Calculated properties

Ge3Si3N8 (space group P-6) | r2SCAN | lattice constant a 7.823 Å | lattice constant c 2.991 Å
gamma-Ni31Si12 | r2SCAN | lattice constant a 6.596 Å | lattice constant c 12.16 Å [measured: a = 6.671 Å (trigonal P321, diffraction)]
FeTa2S6 (space group No. 8) | HSE06+D3 | lattice constant a 5.546 Å | lattice constant b 9.604 Å | lattice constant c 6.487 Å | density 6.114 g/cm³ | mean distance to the nearest neighbour 2.333 Å | β of the conventional cell 106.5 °
TiMo11 (space group No. 12), Hf_Mo (site 4 of 5), 1 in 33 | r2SCAN | lattice constant a 4.474 Å | lattice constant b 13.37 Å | lattice constant c 6.315 Å | mean distance from the doped site to its 8 nearest neighbours 2.785 Å | change in volume per atom 0.824 %
La4SiAs2Se (space group No. 10), Bi_Si, 1 in 4 | r2SCAN | lattice constant a 7.625 Å | lattice constant b 4.401 Å | lattice constant c 7.618 Å | mean distance from the doped site to its 6 nearest neighbours 3.220 Å | change in volume per atom 1.371 %
Ca2Pd2Au3 (space group C2/m) | r2SCAN | lattice constant a 9.760 Å | lattice constant b 4.479 Å | lattice constant c 7.012 Å | density 10.36 g/cm³ | mean distance to the nearest neighbour 2.754 Å | β of the conventional cell 112.4 °
Sr6PtBi2 (space group No. 189) | r2SCAN | lattice constant a 8.889 Å | lattice constant c 4.807 Å
Mo15Co (space group Pm-3m) | PBEsol | lattice constant a 6.223 Å
BaSb2P (space group No. 12) | r2SCAN | lattice constant a 12.40 Å | lattice constant b 8.610 Å | lattice constant c 5.352 Å
wurtz-stannite Ag2CdSiS4, Zn_Cd, 1 in 4 | r2SCAN | lattice constant a 7.551 Å | lattice constant b 7.056 Å | lattice constant c 6.561 Å | mean distance from the doped site to its 4 nearest neighbours 2.367 Å | change in volume per atom -1.781 %
Rb2TiSb2 (space group No. 72) | HSE06 | lattice constant a 7.867 Å | lattice constant b 14.94 Å | lattice constant c 6.995 Å | density 3.735 g/cm³ | mean distance to the nearest neighbour 3.115 Å | mean distance from Ti to its 4 nearest neighbours 2.679 Å
VPt3S2Se6, Bi_S (next to 3 Pt) in a sheet, 1 in 6 | r2SCAN | lattice constant a 3.619 Å | lattice constant b 12.34 Å | height between the outermost atoms 3.180 Å | mean distance from the doped site to its 3 nearest neighbours 2.720 Å | change in area per atom 0.888 %
La2ScRh4P3 (space group No. 115), Sb_P (8-fold site), 1 in 12 | r2SCAN | lattice constant a 4.058 Å | lattice constant c 10.92 Å | mean distance from the doped site to its 8 nearest neighbours 2.850 Å | change in volume per atom 1.704 %
β1-Cu3Al, Pb_Al, 1 in 8 | r2SCAN | lattice constant a 5.842 Å | mean distance from the doped site to its 8 nearest neighbours 2.644 Å | change in volume per atom 3.139 %
BiSb3Se4Te2, Br_Te (next to 1 Bi and 5 Sb) in a sheet, 1 in 4 | r2SCAN | lattice constant a 4.189 Å | lattice constant b 7.239 Å | height between the outermost atoms 7.341 Å | mean distance from the doped site to its 6 nearest neighbours 3.240 Å | change in area per atom 1.276 %
Ag3Al4 (space group No. 160), Hg_Al (site 4 of 4), 1 in 16 | r2SCAN | lattice constant a 2.945 Å | lattice constant c 46.62 Å | mean distance from the doped site to its 12 nearest neighbours 2.902 Å | change in volume per atom 1.403 %